1. trigonal Ta$_2$MgO$_6$ (space group P321): DFT (r2SCAN) E$_{form}$ -3.12 eV per atom
2. rhombohedral NbCuO$_3$ (space group R3c): r2SCAN+U calculated direct band gap 1.56 eV; vs measured: NbCuO3 (C2/m): smallest direct gap = 2.09 eV (powder, diffuse reflectance)
3. orthorhombic IrB$_2$ (space group Pmmn): DFT-PBEsol G-modulus 108 GPa, elastic modulus (E) 289 GPa
4. (0001)-oriented hexagonal ScCsTe$_2$ surface (space group P6$_3$/mmc): DFT (r2SCAN) (remark: may be polar) surface formation energy 0.89 J/m^2
5. rhombohedral Be$_3$YAs$_3$ (space group R-3): r2SCAN+rVV10 calculated direct band gap 1.16 eV
6. (0001)-oriented hexagonal Sn$_3$Zr$_5$N surface (space group P6$_3$/mcm): DFT (r2SCAN) surface formation energy 1.55 J/m^2
7. Li2Mo3S4 (space group P1), (010) surface: DFT (r2SCAN) surface formation energy 0.54 J/m^2
8. (210)-oriented double perovskite MoZnBa$_2$O$_6$ surface: DFT (r2SCAN) surface formation energy 0.98 J/m^2
9. orthorhombic PbMgCa (space group Pnma): DFT (r2SCAN) incompressibility 41 GPa
10. LaCuSb2 (space group P4/nmm): DFT (r2SCAN) incompressibility 70 GPa
11. tetragonal In$_3$Os (space group P4$_2$/mnm): r2SCAN+rVV10 magnetization M 0.00 Bohr magnetons per atom
12. monoclinic Ti$_2$HfO$_6$ (space group C2/m): HSE06 with spin-orbit coupling ΔE$_g$ (smallest vertical gap minus band gap, HSE06 with SOC) 0.19 eV, spin–orbit lowering of the HSE06 gap E$_g$ 0.00 eV
13. (201)-oriented tetragonal Ni$_4$HfAs$_2$ surface (space group P4$_2$/mnm), spin polarisation off: DFT (r2SCAN) surface formation energy 1.57 J/m^2
14. tetragonal Ga$_2$MgTe$_4$ (space group I-4): DFT (r2SCAN) E$_{form}$ -0.60 eV per atom
15. monoclinic Cd$_3$K$_2$GeP$_4$ (space group Cm): DFT (r2SCAN) D$_{calc}$ 4.04 g/cc, ΔE vs. competing phases 41 meV/atom, E$_{coh}$ per atom 2.56 eV per atom, DOS(E$_F$) 0.11 per eV per atom
16. monoclinic ZnLiBO$_3$ (space group Cc): r2SCAN, averaged at 300 K, over all directions average hole effective mass 2.67 m_e
17. Co8N (space group Fm-3m), (111) surface: DFT (r2SCAN) surface formation energy 2.01 J/m^2
18. TaV2C2 (space group R-3m): DFT (r2SCAN) D$_{calc}$ 9.21 g/cc, ΔE vs. competing phases 65 meV/atom, E$_{coh}$ per atom 7.08 eV per atom, DOS(E$_F$) 0.49 per eV per atom
19. orthorhombic Sc$_3$AsS (space group Pnma): DFT-PBEsol E$_{form}$ -1.44 eV per atom
20. kesterite-type SnMgCu$_2$Se$_4$: r2SCAN+rVV10 volume per atom 23.7 Å³ per atom
21. Pb2MgO5 (space group Cmcm): HSE06 with spin-orbit coupling where it matters, at 300 K conduction-band DOS effective mass from HSE06 0.23 m_e
22. HfTeSe (space group P21/m), (001) surface: r2SCAN+D4 IP 5.06 eV
23. tetragonal GaBe$_2$CuTe$_4$ (space group I-4): DFT (r2SCAN) high-frequency dielectric constant ε$_∞$ (r2SCAN) 8.65
24. Y2IrO6 (space group P212121): r2SCAN, with faces that a learned potential relaxed and DFT didn't energy of formation of a 5 nm nanocrystal based on surface slabs optimised with an ML potential instead of DFT -2.372 eV per atom
25. (10-2)-oriented monoclinic Al$_2$Zn$_3$Te$_6$ surface (space group C2): DFT (r2SCAN) surface formation energy 0.37 J/m^2
26. orthorhombic CaO$_3$ (space group Aea2): DFT (r2SCAN) D$_{calc}$ 3.03 g/cc, ΔE vs. competing phases 89 meV/atom, E$_{coh}$ per atom 4.19 eV per atom
27. Tl2HgBr8 (space group C2/m): hybrid DFT (HSE06) calculated E$_{gap}$ 1.81 eV
28. 2H-NbTe$_2$ (space group P6$_3$/mmc): r2SCAN+rVV10 volume per atom 27.4 Å³ per atom; vs measured: NbTe2 (C2/m): volume = 26.20 Å³/atom (diffraction)
29. triclinic Ca$_{11}$Si$_9$As$_{16}$ (space group P1): hybrid DFT (HSE06) magnetization M 0.00 Bohr magnetons per atom
30. orthorhombic Sc$_3$GeS$_2$ (space group Immm): r2SCAN+rVV10 incompressibility 97 GPa
31. monoclinic LaCO (space group C2/m): hybrid DFT (HSE06) calculated direct band gap 4.49 eV, D$_{calc}$ 5.38 g/cc, ΔE vs. competing phases 46 meV/atom
32. (100)-oriented monoclinic WNb$_3$Se$_8$ surface (space group Cm): r2SCAN+D4 surface formation energy 0.16 J/m^2